Calculated properties

At the PET-MAD-S 1.6 (machine-learned potential) level, Be2Sn2P3Bi in C2 (remark: without LO-TO splitting) shows an ω_max(Γ) of 550 cm^-1. At the r²SCAN+D3(BJ) level, cubic GaVO4 (gallium orthovanadate) in F-43m (remark: without LO-TO splitting) shows an ω_max(Γ) of 1048 cm^-1. According to HSE03, YGe2 in I4/mmm (remark: without LO-TO splitting) has an ω_max(Γ) of 295 cm^-1. At the LDA level, orthorhombic BN (boron nitride) in Fmm2 (+5.4% shear strain between [001] and [010]) (remark: without LO-TO splitting) shows an ω_max(Γ) of 1419 cm^-1. Measurements on unstrained BN (hexagonal, AA' stacking, P63/mmc) find a highest zone-centre phonon of 1367 cm⁻¹ (infrared spectroscopy). At the PBEsol level, monoclinic Ba2CaSnTe4 in P2/m (remark: without LO-TO splitting) shows an ω_max(Γ) of 171 cm^-1. According to PBEsol, tetragonal HfIn2Al in I-4m2 (remark: without LO-TO splitting) has an ω_max(Γ) of 221 cm^-1. According to PET-OMat-S (machine-learned potential), tetragonal ordered Sc2Hf0.5Ti0.5In3 in I4/mmm (+2.25% biaxial strain in the (001) plane, other dimensions held) (remark: without LO-TO splitting) has an ω_max(Γ) of 218 cm^-1. At the LDA level, trigonal In2ZrBr6 in P-3m1 (remark: without LO-TO splitting) shows an ω_max(Γ) of 236 cm^-1. At the HSE06 level, orthorhombic SnSTe in I2_12_12_1 (-3% uniaxial strain along [100], other dimensions held) (remark: without LO-TO splitting) shows an ω_max(Γ) of 338 cm^-1. According to PET-OMat-S (machine-learned potential), tetragonal ordered Ba0.8Ca0.2Te in I4/mmm (remark: without LO-TO splitting) has an ω_max(Γ) of 158 cm^-1. At the MACE-MPA-0 (machine-learned potential) level, tetragonal ZrNbGe2Sb2 in P4mm (remark: without LO-TO splitting) shows an ω_max(Γ) of 235 cm^-1. At the PBEsol level, Na2LaBiS4 in P2/m (+1.5% uniaxial strain along [100], other dimensions held) (remark: without LO-TO splitting) shows an ω_max(Γ) of 256 cm^-1.